DFT results

Compound	Symmetry	System	Functional	Remark	Result	experiment
kesterite-type CZGS	-	Ag_Cu center (site 1 of 2), 1 in 8	PET-MAD-S 1.6 (machine-learned potential)	-	substitution energy 0.59 eV	-
trigonal Ga3N2P	P3m1	(11-20)-oriented surface, 6.8 Å film	PBEsol	-	calculated smallest direct gap 0.937 eV	-
tetragonal CaRuFeSi2	I-4m2	V_Ru[0] center, 25-atom cell	r2SCAN	-	spin polarisation near the Fermi level -30.31 %; net spin moment of the cell 8.67 μB; largest spin moment on one atom 2.219 μB	-
Mg4Pd2Sn5	P2/m	-	HSE06	-	density of states within about 0.4 eV of the Fermi level 0.325 states/eV per atom	-
monoclinic Be2Zn5Hg3Te10	Pm	-	PET-OMAD-S (machine-learned potential)	-	transverse speed of sound in a polycrystal 1.732 km/s; elastic Debye temperature 188.8 K	-
Hf4S7Se	Cm	-	r²SCAN+rVV10	-	volume 22.8 Å³/atom	-
alpha-cristobalite GeO2	P41212	Ni substituting for Ge, 1 in 8	PBEsol+U	-	net spin moment of the cell 4 μB; largest spin moment on one atom 2.111 μB	-
ZrNbAl4	F-43m	Ti substituting for Zr, 1 in 4	r²SCAN+SOC	-	density of states within about 0.4 eV of the Fermi level 0.415 states/eV per atom	-
trigonal PtAu2	P-3m1	(11-20)-oriented surface, 5.7 Å film	r2SCAN	-	work function 5.15 eV	-
trigonal Mn2Fe3Al4	P-3m1	(10-10)-oriented surface, 7.1 Å film	HISS	doubtful	work function 3.88 eV	-
orthorhombic InCu3Ga4O8	Pmm2	Si_Ga center (site 1 of 2), 1 in 8	PBEsol+D3(BJ)	doubtful: it includes the strain energy of another functional's geometry	substitution energy -1.61 eV	-
monoclinic Y3Sc5N8	P2/m	-	r2SCAN	-	calculated widest gap near the Fermi level 0.386 eV; calculated gap between filled and empty levels 0.386 eV	-
tetragonal BaZn2Si2	I4/mmm	-	r2SCAN	-	lattice constant a 4.495 Å; lattice constant c 10.11 Å	a = 4.5, c = 10.2 Å
La2Y2Hf3	Amm2	-	PBEsol	-	volume 27.0 Å³/atom	-
tetragonal Sr3AlO4H	I4/mcm	V_O[0] center, 36-atom cell, from the pure elements	r2SCAN	-	formation energy 6.61 eV	-
BaCu2In	R-3m	(11-20) surface, 6.7 Å film	PBEsol	-	work function 3.32 eV	-
Mn2PtPd	Pmmm	(110) surface, 4.4 Å film	PBEsol	not the ground state	work function 4.56 eV	-
rhombohedral Hf6Nb6Sn3Si	R-3	-	BEEF-vdW	doubtful: it includes the strain energy of another functional's geometry	formation energy -0.20 eV/atom	-
TaVO5	Pnma	Zn substituting for V, 1 in 4	r2SCAN	-	substitution energy 10.10 eV	-
Ge3Si	P21/m	Sb substituting for Ge (site 4 of 6), 1 in 24	LDA	doubtful: it includes the strain energy of another functional's geometry	substitution energy 0.75 eV	-
rhombohedral IrRuNi6Ge2Si6	R3	-	r²SCAN+rVV10	doubtful: it includes the strain energy of another functional's geometry	energy of mixing from RuNi3GeSi3 and IrNi3GeSi3 in the R3 structure -2.680 meV/atom	-
tetragonal K2NaSbO4	I-4	(100)-oriented surface, 12.2 Å film	HISS+SOC	-	calculated band gap 5.17 eV	-
NiSbO2	C2221	(110) surface, 8.8 Å film	PBEsol	-	net magnetic moment 0.25 μB/atom	-
tetragonal Rb2CdCl2Br2	I4/mmm	-	vdW-DF-cx	-	calculated band gap 2.84 eV	-